First-principles data

We ran r2SCAN meta-GGA on MgPd8Cu2 (C2/m) and found that its unscreened plasma frequency is 3.93 eV, its vF,rms is 2.83 ×10⁵ m/s, its λ × ρ0 is 13.0 ×10⁻¹⁶ Ω m², its plasma frequency along the direction where it is lowest is 3.18 eV, its ωp,max is 4.33 eV and its ρλ along the most favorable axis is 11.1 ×10⁻¹⁶ Ω m².
When Y2NiPd (#26) is calculated with r2SCAN meta-GGA, the ε2 at 3 eV excluding the intraband (Drude) term is 11 and the ε2 at 5 eV excluding the intraband (Drude) term is 6.6.
When Cs2SrPbBr6 (#123) is calculated with r2SCAN+rVV10, the mean Bader basin volume V_Bader of Cs is 45.6 Å³, the mean Bader basin volume V_Bader of Sr is 18.3 Å³, the mean Bader basin volume V_Bader of Pb is 23.7 Å³ and the mean Bader basin volume V_Bader of Br is 45.2 Å³.
We ran r2SCAN meta-GGA on Zr3InN (#63) and found that its N 2p PDOS per atom integrated over occupied states is 4.0 and its barycentre of the filled part of the N 2p band referenced to the Fermi energy is -4.96 eV.
We ran r2SCAN+rVV10 on C6H4BF3O2 (trifluorophenylboronic acid) (#2) and found that its O 2p PDOS per atom integrated over occupied states is 4.9, its barycentre of the filled part of the O 2p band referenced to the valence band edge Ev is -4.54 eV, its F 2p PDOS per atom integrated over occupied states is 5.2 and its barycentre of the filled part of the F 2p band referenced to the valence band edge Ev is -6.04 eV.
We ran r2SCAN meta-GGA on NiCuSn2 (#11) and found that its unsigned quadrupole coupling constant (QCC) of Cu is 21.1 MHz and its highest nuclear quadrupole resonance frequency of copper is 11.0 MHz.
We ran r2SCAN+rVV10 on C24H24N4O4Si (#2) and found that its energy separation between the two highest valence bands is 0.01 eV.
When Ra3CdTa2O9 (#164) is calculated with r2SCAN meta-GGA, the mh* (ab plane) is 2.0 m₀ and the hole mass parallel to the c-axis is 2.3 m₀.
We ran r2SCAN meta-GGA on La2HfO5 (#15) and found that its unsigned quadrupole coupling constant (QCC) of Hf is 2239 MHz and its highest nuclear quadrupole resonance frequency of hafnium is 465 MHz.
When Au5Al2Bi (#71) is calculated with r2SCAN meta-GGA, the (ρλ)_max (worst transport axis) is 22.8 ×10⁻¹⁶ Ω m².
When orthorhombic perovskite NdTiO3 is calculated with r2SCAN+U, the total magnetic moment μ_tot excluding 4f electrons is 1 μB per formula unit and the magnetization excluding 4f moments is 0.19 T.
When Sr2Pd3Ge (#166) is calculated with r2SCAN meta-GGA, the mean Bader basin volume V_Bader of Sr is 17.7 Å³, the mean Bader basin volume V_Bader of Pd is 22.0 Å³ and the mean Bader basin volume V_Bader of Ge is 20.6 Å³.
We ran r2SCAN meta-GGA on KGeTaS5 (#2) and found that its Pugh ratio (K/G) is 1.72, its longitudinal elastic wave velocity (vl) is 3.05 km/s, its sound velocity vT (shear mode) is 1.74 km/s, its average sound speed v_avg is 1.94 km/s, its Debye temperature is 196 K and its lower limit of lattice thermal conductivity is 0.42 W m-1 K-1.
We ran r2SCAN meta-GGA on CaCrO4 (I41/a) and found that its bulk modulus K is 88 GPa. As measured, CaCrO4 (I41/amd) has a bulk modulus of 103.7 GPa (powder, energy-dispersive X-ray diffraction in a diamond anvil cell).
We ran r2SCAN meta-GGA on Ni2B (Pnma) and found that its Ni 3d PDOS per atom integrated over occupied states is 8.8, its barycentre of the filled part of the Ni 3d band referenced to the Fermi energy is -2.33 eV, its B 2p PDOS per atom integrated over occupied states is 2.7 and its barycentre of the filled part of the B 2p band referenced to the Fermi energy is -4.67 eV.
We ran r2SCAN meta-GGA on ScVSi (#129) and found that its g(EF) is 0.50 per eV per atom.